DFT results

Q: What does rev-vdW-DF2 give for orthorhombic SiSe$_{2}$ (at 1 GPa) (remark: without LO-TO splitting)?
A: The top optical phonon is 486 cm⁻¹.
Experiment gives SiSe2 (bulk chain structure of edge-sharing tetrahedra, Ibam) at ambient pressure a highest zone-centre phonon of 515 cm⁻¹ (Raman).

Q: What does SevenNet-0 (machine-learned potential) give for In$_{2}$Ga$_{2}$AsSb$_{3}$ [No. 25] (remark: without LO-TO splitting)?
A: The top optical phonon is 197 cm⁻¹.

Task: estimate the GFN1-xTB (tight binding) result for SiSn [No. 186] (-1% biaxial strain parallel to (0001)) (remark: without LO-TO splitting).
Answer: top optical phonon 366 cm⁻¹

Task: estimate the r²SCAN+D4 result for AlInO2 [I4mm] (-2% uniaxial strain along [110]) (remark: without LO-TO splitting).
Answer: top optical phonon 688 cm⁻¹

Q: What does DFT (PBEsol) give for AuSbF$_{6}$ [No. 148] (remark: without LO-TO splitting)?
A: The top optical phonon is 575 cm⁻¹.

Task: estimate the r2SCAN meta-GGA result for ω-Ti ([1$\bar{1}$00] axis strained uniaxially by -2.4%) (remark: without LO-TO splitting).
Answer: top optical phonon 237 cm⁻¹

Task: estimate the r2SCAN meta-GGA result for CuPt-ordered In$_{2}$SbAs (remark: without LO-TO splitting).
Answer: top optical phonon 204 cm⁻¹

Task: estimate the rVV10 result for HfMn$_{2}$S$_{6}$ [No. 164] (remark: without LO-TO splitting).
Answer: top optical phonon 338 cm⁻¹